Calculated properties

## orthorhombic ZnGeO2 in #36, at 4.5 GPa
rev-vdW-DF2 results
V/N: 11.4 Å³ per atom

## orthorhombic CrNbN2 in #25, +1.2% uniaxial strain along [001]
WC results
N(E) within ~0.2 eV of EF: 0.469 states/eV per atom
average vF: 2.621 10⁵ m/s
strain energy: 2.391 meV atom⁻¹
uniaxial stress (+ tensile, − compressive): 6.714 GPa

## Sn2PtS4Se2 in P-3m1
HSE06@PBE results
theoretical Eg^dir: 1.835 eV

## RuFe2Pd in P4/mmm, +0.75% biaxial strain in the (100) plane
PBEsol results
remark: not the ground state
total magnetic moment per atom: 1.70 Bohr magnetons per atom

## orthorhombic SnSiO4 in #65, -1.6% biaxial strain in the (100) plane
PBE results
remark: without LO-TO splitting
highest Γ-point phonon frequency: 835 1/cm

## NbMo7 in Im-3m
LDA (VWN) results
N(E) within ~0.2 eV of EF: 0.578 states/eV per atom

## hexagonal Mo2VTiN4 in #187
PET-MAD-S 1.6 (machine-learned potential) results
V/N: 9.5 Å³ per atom

## cubic InAg2Mg in #225, -4.5% uniaxial strain along [111]
LDA results
remark: doubtful: the k-mesh, or the interpolation on it, may be too coarse
N(E) within ~0.2 eV of EF: 0.221 states/eV per atom
average vF: 13.19 10⁵ m/s

## ThCr2Si2-type Pd2LaAs2
PBE results
V/N: 19.9 Å³ per atom

## hexagonal AlInCu2O4 in #187
PBE+D3 results
remark: doubtful: the differences between the cells may be largely numerical noise or rounding
hole conductivity effective mass (directional harmonic mean): 2.027 m₀

## monoclinic Fe2YO4 in #5
r2SCAN results
total magnetic moment per atom: 0.00 Bohr magnetons per atom

## forsterite (dimagnesium silicate) in #62
TPSS results
remark: doubtful: it includes the strain energy of another functional's geometry
formation enthalpy: -2.92 eV per atom
measured: formation enthalpy = -508.2 kcal/mol (olivine, 298 K)

## orthorhombic CrW3O12 in #25
PET-MAD-S 1.6 (machine-learned potential) results
lowest Γ-point phonon frequency excluding acoustic modes (imaginary reported as negative): -218.7 1/cm

## cubic CoTi in #221, on the lattice of TiOs
PBEsol results
C12: 63.28 GPa
C44: 48.94 GPa
largest atomic spin magnetic moment: 1.018 Bohr magnetons
Poisson's ratio (Voigt–Reuss–Hill average): 0.281
longitudinal wave speed cL in a polycrystal: 5.304 km s⁻¹
S-wave velocity of the polycrystalline material: 2.930 km s⁻¹
measured: unstrained CoTi (Pm-3m): C12 = 129 GPa (rectangular parallelepiped resonance), C44 = 68 GPa (rectangular parallelepiped resonance)

## monoclinic NbTaK6O16 in #5, -1% biaxial strain in the (001) plane
HSE06@PBE results
theoretical band-gap energy: 5.21 eV

## trigonal SnSi2Ge3 in #156, +0.5% uniaxial strain along [0001]
LDA results
V/N: 23.0 Å³ per atom

## InSe (indium(II) selenide), two-dimensional (2D) nanosheet
PBEsol+D3(BJ) results
me*: 0.18 m₀

## rhombohedral Cd2SeTe in #160
SevenNet-0 (machine-learned potential) results
V/N: 33.1 Å³ per atom

## GeSiN2O in P21
PBE results
remark: doubtful
hole conductivity effective mass (directional harmonic mean): 7.835 m₀

## orthorhombic Cu2ZnSnSe4 (copper zinc tin selenide) in #42
PBE results
energy relative to the ordered I-4 structure: 3.589 meV atom⁻¹

## berndtite (tin(IV) sulfide) in #164
LDA results
V/N: 21.4 Å³ per atom

## tetragonal NbO2 (niobium(IV) oxide) in #141
PET-OMat-S (machine-learned potential) results
V/N: 12.4 Å³ per atom
measured: NbO2 (I41/a): volume = 11.69 Å³/atom (diffraction)

## trigonal LiNaS2 in #156, -0.75% biaxial strain in the (0001) plane
GW (G0W0 from PBE) results
theoretical Eg^dir: 2.678 eV

## tetragonal AuYSb2 in #129
PBEsol results
formation enthalpy: -0.70 eV per atom